First-principles data

vacancy-ordered double perovskite Cs2TiCl6, P = 6 GPa by PW91 -> volume 24.8 A^3/atom [measured: Cs2TiCl6 (Fm-3m) at ambient pressure: volume 29.64 Å³/atom (diffraction)]